First-principles data

Task: estimate the r2SCAN result for Mg2Ni2Si3 (C2/m) (-1% uniaxial strain along [100]).
Answer: unit cell dimension a 9.089 Å, lattice parameter b 3.773 Å, cell length c 6.286 Å, calculated density 4.309 g/cc, average distance from each atom to its closest neighbor 2.368 Å and minimum first-shell distance around Mg 2.539 Å

Task: estimate the r2SCAN result for alpha-Fe₂O₃.
Answer: unit cell dimension a 5.093 Å, cell length c 13.77 Å, calculated density 5.143 g/cc and average distance from each atom to its closest neighbor 1.966 Å
Measurements on Fe2O3 (R-3c) find a = 5.03, c = 13.76 Å (hematite, powder, natural mineral in iron ore, XRD Rietveld refinement) and a density of 5.26 g/cm³ (hematite, specific gravity).

Task: estimate the HSE06 result for Ba₄Ta₂O₉ (No. 176) (-2.4% [11̄00] uniaxial strain).
Answer: unit cell dimension a 5.996 Å, cell length c 16.63 Å, calculated density 6.658 g/cc, average distance from each atom to its closest neighbor 2.139 Å, minimum first-shell distance around Ta 1.885 Å and largest Ta–ligand distance in the first coordination shell 1.890 Å
When unstrained Ba4Ta2O9 (P63/m) is measured, a = 6.189, c = 16.128 Å (diffraction).

Task: estimate the r2SCAN result for SrN (No. 12).
Answer: unit cell dimension a 13.58 Å, lattice parameter b 3.773 Å, cell length c 6.738 Å, calculated density 3.923 g/cc, average distance from each atom to its closest neighbor 2.235 Å and ∠(a, c) of the conventional cell 94.77 deg
In the lab, it shows a = 13.46, b = 3.81, c = 6.723 Å (diffraction, on the paper's own axes).

Q: What does r2SCAN give for Ca₃Ag₄In₂ (No. 12) (-2.4% [100] uniaxial strain)?
A: The unit cell dimension a is 11.02 Å, the lattice parameter b is 4.819 Å, the cell length c is 9.094 Å, the calculated density is 5.902 g/cc, the average distance from each atom to its closest neighbor is 2.913 Å and the minimum first-shell distance around Ca is 3.140 Å.

Q: What does PBEsol give for FeRh₂In (No. 123) (magnetic configuration: parallel)?
A: The unit cell dimension a is 4.305 Å, the cell length c is 3.165 Å, the calculated density is 10.66 g/cc and the average distance from each atom to its closest neighbor is 2.672 Å.

Q: What does HSE06+D3 give for CSe₂ (No. 136)?
A: The unit cell dimension a is 5.822 Å, the cell length c is 6.318 Å, the calculated density is 2.636 g/cc, the average distance from each atom to its closest neighbor is 1.686 Å, the minimum first-shell distance around Se is 1.686 Å and the largest Se–ligand distance in the first coordination shell is 1.686 Å.

Task: estimate the r²SCAN+D3(BJ) result for I (I4/mmm).
Answer: unit cell dimension a 3.212 Å, cell length c 7.458 Å, calculated density 5.478 g/cc, average distance from each atom to its closest neighbor 3.212 Å, minimum first-shell distance around I 3.212 Å and largest I–ligand distance in the first coordination shell 3.212 Å
Measurements on I2 (Cmce) find a density of 4.94 g/cm³ (293 K, given as specific gravity).

Q: What does r2SCAN give for ordered Zr₀.₅Ti₀.₅NiGe₂ (No. 99)?
A: The unit cell dimension a is 3.748 Å, the cell length c is 8.726 Å, the calculated density is 7.410 g/cc and the average distance from each atom to its closest neighbor is 2.537 Å.

Task: estimate the HSE06 result for KYHfTiO₆ (No. 216) (at a pressure of 8 GPa).
Answer: unit cell dimension a 7.832 Å, calculated density 6.227 g/cc, average distance from each atom to its closest neighbor 2.087 Å, minimum first-shell distance around O 1.902 Å, largest O–ligand distance in the first coordination shell 2.014 Å and relative volume change -3.765 %

Task: estimate the PBEsol result for Ca₂Rh₃P (No. 166).
Answer: unit cell dimension a 5.452 Å, cell length c 11.45 Å, calculated density 7.100 g/cc and average distance from each atom to its closest neighbor 2.595 Å

Task: estimate the r2SCAN result for Hf₄N (No. 64) (at a pressure of 10 GPa).
Answer: unit cell dimension a 6.263 Å, lattice parameter b 10.99 Å, cell length c 5.024 Å, calculated density 13.98 g/cc, average distance from each atom to its closest neighbor 2.188 Å and minimum first-shell distance around N 2.181 Å